In the lab, AlP (F-43m) shows a band gap of 2.42 eV (cubic). With PBE+D3, we obtain for zinc-blende aluminium phosphide (F-43m) a calculated band gap Eg of 1.63 eV.
With DFT-PBE, we obtain for YAu2Si2 (I4/mmm) a ρ0 × λ (∥ c) of 14.89 10⁻¹⁶ Ω m².
Calculations on tetragonal Br2 Cl1 Cs1 Sc1 (P4/mmm) with DFT-PBEsol yield a DOS within ~0.2 eV of EF of 0.521 states/eV per atom.
With DFT-PBE, we obtain for NiAs-type nickel(II) telluride ((0001) in-plane biaxial strain of -1%) a DOS within ~0.2 eV of EF of 0.593 states/eV per atom and an average electron speed at the Fermi level of 4.936 10⁵ m/s.
Calculations on monoclinic S2 Se1 Sn4 Te1 (Pm) ((100) in-plane biaxial strain of +1%) with rev-vdW-DF2 yield an a of 4.546 Å, a unit-cell parameter b of 4.202 Å, a c of 11.72 Å, a density of 5.531 g/cm^3, a mean NN distance of 2.716 Å and a shortest S–X distance (X in the first shell) of 2.618 Å.
With DFT-PBE, we obtain for tetragonal O5 Si1 Zn3 (P4/nmm) a calculated band gap Eg of 1.74 eV.
As measured, PbHfO3 (Pbam) has a volume of 14.10 Å³/atom (100 K, diffraction). With DFT-r2SCAN, we obtain for PbHfO3 (P4mm) a volume per atom of 14.3 Å^3/atom.
With DFT-PBEsol, we obtain for rhombohedral Ag1 Cu2 Pt1 (R-3m) a calculated band gap Eg of 0.00 eV.
Calculations on a 2D sheet of Br6 Sn1 Zn1 (under an in-plane biaxial strain of +1%) with DFT-HSE06 yield a calculated band gap Eg of 3.21 eV.
Calculations on TaW2MoS8 (P-6m2) (-1% biaxial strain in the (0001) plane) with GFN1-xTB (tight binding) yield a calculated band gap Eg of 0.00 eV.
With DFT-PBEsol, we obtain for hexagonal N2 Nb1 Ti1 (P-6m2) (constrained to the HfNbN2 lattice) a DOS within ~0.2 eV of EF of 0.521 states/eV per atom and an average electron speed at the Fermi level of 3.261 10⁵ m/s.
With GFN1-xTB (tight binding), we obtain for Ga3AlN4 (P-43m) (+1.6% biaxial strain in the (001) plane) a softest optical mode frequency at q = 0 (negative if unstable) of 119.5 cm-1.